Simulation summary

optB88-vdW gives CuZnBi intermetallic (F-43m) (remark: without LO-TO splitting) an ω_max(Γ) of 142 1/cm.
GGA-PBEsol gives calcium nitride (Ca3N2) (P6_3/mmc) a formation enthalpy of -0.8 eV atom⁻¹. When Ca3N2 (hexagonal) is measured, the formation enthalpy is -432 kJ/mol.
r2SCAN meta-GGA predicts that ordered InPSTe2.5Se0.5 (P1) (+1% uniaxial deformation along [010]) (remark: doubtful) has a total (electronic + ionic) dielectric constant of 13.
WC gives TiZnIn2 intermetallic (P4/mmm) a DOS within ~0.2 eV of EF of 0.355 states/eV per atom, a ν (Hill average) of 0.252, a vL (polycrystal) of 4.748 km s⁻¹, a shear sound speed (polycrystalline) of 2.734 km s⁻¹ and a Debye temperature from elastic wave velocities of 343.1 K.
r2SCAN+D3(BJ) gives IrSnSe4 (C2/m) (-1.6% biaxial strain in the (100) plane) (remark: without LO-TO splitting) an ω_max(Γ) of 227 1/cm.
r2SCAN meta-GGA gives ordered In0.2Al0.8As0.2Sb0.8 (R3m) an atomic volume of 29 Å³ per atom.
GGA-PBEsol gives ordered Cs0.5K0.5LiTe (P-3m1) a calculated band gap of 2.4 eV.
HSE06 hybrid DFT gives scheelite-type LuO4V (+1.2% biaxial strain parallel to (110)) a calculated band gap of 4.1 eV. Experiment gives unstrained LuO4V (I41/amd) a band gap of 3.79 eV (normal-incidence reflectance maximum).
v2-sregTM predicts that PtSTe3Ti (P3m1) (using the PtPdTe3S cell parameters) has a DOS within ~0.2 eV of EF of 0.605 states/eV per atom, a degree of spin polarisation around EF of 72.02 % and a maximum local spin moment of 0.357 μ_B.
DD-RSH-CAM+SOC predicts that barium copper cadmium sulfide (Ba2Cu2Cd2S5) (C2/m) (-1% uniaxial deformation along [001]) has a calculated band gap of 2.7 eV. Experimentally, unstrained Ba2Cu2Cd2S5 (C2/m) has a band gap of 2.21 eV (UV-vis diffuse reflectance).
r2SCAN meta-GGA predicts that Ag2HgSnSe2Te2 (Fmm2) has a wavenumber of the lowest-lying optical phonon at the Brillouin zone centre (negative if imaginary) of 10.97 1/cm, an isotropic average of the lattice thermal conductivity tensor at room temperature of 0.435 W/(m·K) and an average κL at room temperature (isotopically pure) of 0.436 W/(m·K).
PET-OMat-S (machine-learned potential) gives TiTa2Mo intermetallic (F-43m) a formation enthalpy of 0.0 eV atom⁻¹.
HSE06 hybrid DFT predicts that ScAgAl intermetallic (Amm2) has a modulus of rigidity (Hill average) of 55.34 GPa, an aggregate Young's modulus Y (VRH) of 137.1 GPa, a ν (Hill average) of 0.239, a vL (polycrystal) of 5.550 km s⁻¹, a shear sound speed (polycrystalline) of 3.250 km s⁻¹ and a Debye temperature from elastic wave velocities of 402.1 K.
WC gives ordered Ba2NCl0.5I0.5 (R-3m) (remark: doubtful: it includes the strain energy of another functional's geometry) a formation enthalpy of -1.3 eV atom⁻¹.
r2SCAN meta-GGA gives FeCo2Pb intermetallic (Fm-3m) (using the FeCo2Ge cell parameters) a ⟨dNN⟩ of 2.469 Å and a Pb-site bond length averaged over the 8 nearest neighbours of 2.469 Å.
MACE-MPA-0 (machine-learned potential) gives niobium chromium nitride (NbCrN) (P4/nmm) (+2% uniaxial deformation along [001]) a wavenumber of the lowest-lying optical phonon at the Brillouin zone centre (negative if imaginary) of 119.3 1/cm.